{"compound": "W3MoS4Se4", "space_group": "Pm", "system": "-0.75% uniaxial strain along [010]", "method": "GFN1-xTB (tight binding)", "direction-averaged hole mass mh (harmonic mean) [mₑ]": 0.783, "strain-induced change in total energy [meV atom⁻¹]": 0.576, "longitudinal stress in uniaxial tension (+) or compression (−) [GPa]": -1.366}
{"compound": "Ag7Nb", "space_group": "Im-3m, No. 229", "method": "PET-MAD-S 1.6 (machine-learned potential)", "wavenumber of the lowest-lying optical phonon at the Brillouin zone centre (negative if imaginary) [1/cm]": -49.41}
{"compound": "Al3N2As", "space_group": "P3m1, No. 156", "method": "DFT-PBE", "E_f [eV atom⁻¹]": -0.71}
{"compound": "ordered Cd0.2Zn0.8Se", "space_group": "I-4m2, No. 119", "method": "Stillinger-Weber (force field)", "cell volume per atom [Å^3/atom]": 23.7}
{"compound": "cubic strontium titanium trioxide", "method": "CHGNet 0.3.0 (machine-learned potential)", "cell volume per atom [Å^3/atom]": 12.3, "measured": "volume 11.91 Å³/atom (diffraction)"}
{"compound": "Ti2ZrPb3O9", "space_group": "Pmm2, No. 25", "system": "+1% isotropic strain within the (001) plane", "method": "DFT-r2SCAN", "unit cell dimension a [Å]": 4.019, "length of lattice vector b [Å]": 11.95, "unit-cell edge length c [Å]": 4.242, "density [g/cm³]": 7.764, "average nearest-neighbor distance [Å]": 2.030, "minimum first-shell coordination distance d_min of Ti [Å]": 1.764}
{"compound": "BeHg2MgS4", "space_group": "P3m1, No. 156", "method": "MACE-MPA-0+D3(BJ) (machine-learned potential)", "G_VRH [GPa]": 14.86, "Young's modulus (Voigt–Reuss–Hill average) [GPa]": 41.22, "C11 [GPa]": 74.07, "C12 [GPa]": 45.80, "C13 [GPa]": 50.61, "C33 [GPa]": 123.0}
{"compound": "ordered Nb0.5Ta0.5Mo", "space_group": "P4/mmm, No. 123", "method": "PET-OMAD-S (machine-learned potential)", "E_f [eV atom⁻¹]": -0.14}